Calculated properties

HSE run on cobalt aluminate spinel finished: calculated HOMO-LUMO energy gap ΔE_HL = 5.118 eV, highest spin moment of any atom = 2.680 μ_B; vs measured: ordered moment = 1.9 μB (spinel, for Co, 3 K, neutron powder diffraction)
GGA-PBE run on GaAlAsSb (space group Pmm2) finished: calculated HOMO-LUMO energy gap ΔE_HL = 0.120 eV
LDA run on Sn3SiGe4 (space group Cm), neutral O interstitial, under -0.5% of biaxial strain in the (11-20) plane (on the ordered crystal's own axes), 32-atom cell finished: calculated HOMO-LUMO energy gap ΔE_HL = 0.000 eV
TPSS run on Ag₅O₆I (space group R3̄c) finished: calculated HOMO-LUMO energy gap ΔE_HL = 0.138 eV
GGA-PBEsol run on Hg₄S₂TeSe (space group P4̄m2) finished: calculated HOMO-LUMO energy gap ΔE_HL = 0.000 eV
r²SCAN run on GeSi₉ (space group R3m), Ga_Ge defect, 1 in every 4 substituted finished: calculated HOMO-LUMO energy gap ΔE_HL = 0.000 eV
r²SCAN run on InGaAlSb₃ (space group P3m1), Vac_Sb× defect (next to 3 Ga and 1 In), supercell size: 24 atoms finished: calculated HOMO-LUMO energy gap ΔE_HL = 0.000 eV
MS2 run on HgCd₂S₂Se (space group P3m1), In_Cd defect (next to 3 S and 1 Se), x_In = 25% finished: calculated HOMO-LUMO energy gap ΔE_HL = 0.000 eV
GFN1-xTB (tight binding) run on Ge₃Si₅ (space group R3m), Bi_Ge defect (site 2 of 3), 1 in every 12 substituted finished: calculated HOMO-LUMO energy gap ΔE_HL = 0.000 eV
GGA-PBE run on SiGe (space group Imm2), Sb_Ge defect (next to 3 Ge and 1 Si), biaxial ε_∥ = -1% in (001) ∥ {10-10}_hex of the parent lattice, 1 of every 16 finished: calculated HOMO-LUMO energy gap ΔE_HL = 0.000 eV
r²SCAN run on In₂Al₂PAs₃ (space group R3m), Vac_As× defect (next to 4 In), supercell size: 32 atoms finished: calculated HOMO-LUMO energy gap ΔE_HL = 0.000 eV
HSE run on SnSi₇C₈ (space group Pm), Vac_Si× defect (site 7 of 7), supercell size: 32 atoms finished: calculated HOMO-LUMO energy gap ΔE_HL = 0.838 eV
LDA run on SnWS₃Se (space group P3m1), As_Se defect, -1% (0001) epitaxial strain, dopant fraction 1/4 finished: calculated HOMO-LUMO energy gap ΔE_HL = 0.000 eV
HSE06@PBE run on AgAuF4 (space group I4/mcm) finished: calculated HOMO-LUMO energy gap ΔE_HL = 2.764 eV
GGA-PBEsol run on InGa₃Sb₄ (space group R3m), Te_Sb defect (site 2 of 4), 1 in every 16 substituted finished: calculated HOMO-LUMO energy gap ΔE_HL = 0.000 eV
LDA run on TaMo₂ReS₈ (space group Pmm2), Reᵢ× defect, supercell size: 24 atoms finished: calculated HOMO-LUMO energy gap ΔE_HL = 0.000 eV